With AM05, we obtain for RbAgTiF₆ in P312, trigonal a calculated E_gap of 2.6 eV.

With LDA, we obtain for AgScTe2 in P-4m2 a calculated E_gap of 1.2 eV.

Calculations on Ga₂AlP₃ in C222, orthorhombic with HSE06 yield a calculated E_gap of 2.3 eV.

With QSGW, we obtain for ZnY₂GeO₆ in R-3, rhombohedral a calculated E_gap of 7.1 eV.

With DSH, we obtain for Cu₂Al₂S₃Te in C2, monoclinic (+2.25% (100) biaxial strain) a calculated E_gap of 2.9 eV.

With r2SCAN, we obtain for half-Heusler HfPtGe (+3.6% uniaxial deformation along [001], cell otherwise fixed) a calculated E_gap of 1.1 eV.

With PBEsol, we obtain for Al₅Sb₂As₃ in Cm, monoclinic a calculated E_gap of 0.9 eV.

Calculations on Au₆LiAgZn₄ in I4/mmm, tetragonal with HSE06 yield a calculated E_gap of 0.0 eV.

Calculations on Cd₃Zn₂Se₄Te in Cm, monoclinic with HSE06 yield a calculated E_gap of 1.5 eV.

Calculations on TiNiPd2 in P4/mmm with r²SCAN+rVV10 yield a calculated E_gap of 0.0 eV.

With HSE06, we obtain for Na₂GeBr₄ in Cmmm, orthorhombic a calculated E_gap of 3.6 eV.

With LDA, we obtain for MgLaAuP₂ in P3m1, trigonal a calculated E_gap of 0.4 eV.

In the lab, unstrained LiO (P63/mmc) shows an optical gap of 3.0 eV (powder, 295 K, UV/Vis diffuse reflectance). With PBE0-1/3, we obtain for LiO in C2/m (-1.2% uniaxial strain along [010]) a calculated E_gap of 6.6 eV.

With r2SCAN, we obtain for TaAl5 in Amm2 a calculated E_gap of 0.0 eV.

With vdW-DF, we obtain for Y₂Ga₂AlN₅ in R3m, rhombohedral a calculated E_gap of 1.7 eV.

Calculations on BeAgVO₄ in I-4, tetragonal with HSE06 yield a calculated E_gap of 3.9 eV.